DFT results

| Compound | Space group | System | measured | Method | Volume [Å³/atom] |
|---|---|---|---|---|---|
| MoAl3 | P4/mmm | - | MoAl3 (Cm): volume = 15.11 Å³/atom (diffraction) | OFR2 | 15.4 |
| IrB2 | Pmmn | - | - | r²SCAN | 9.5 |
| γ′-TiNi3 | - | - | TiNi3 (P63/mmc): volume = 11.67 Å³/atom (diffraction) | EAM (force field) | 12.2 |
| ordered W0.5Mo0.5O2 | Cmmm | -1.5% [001] uniaxial strain | - | r²SCAN-L | 11.0 |
| La2YF3At6 | Cm | - | - | rVV10 | 32.2 |
| Ga4PAs2Sb | P-4m2 | - | - | WC | 23.8 |
| AlB2-type TaB2 | - | - | volume = 8.81 Å³/atom (diffraction) | LDA | 8.8 |
| In2AlGaTe4 | I-42m | - | - | PET-MAD-S 1.6 (machine-learned potential) | 31.5 |
| GeHgSeTe | P-6m2 | - | - | optB88-vdW | 36.0 |
| Pd2AgSn2 | P-3m1 | - | - | PET-OMat-S (machine-learned potential) | 20.4 |
| ZrGaAl2 | I4/mmm | external pressure of 20 GPa | - | SCAN | 15.1 |
| Rh2ZnIn | P4/mmm | +2% biaxial strain parallel to (110) | - | LDA | 14.7 |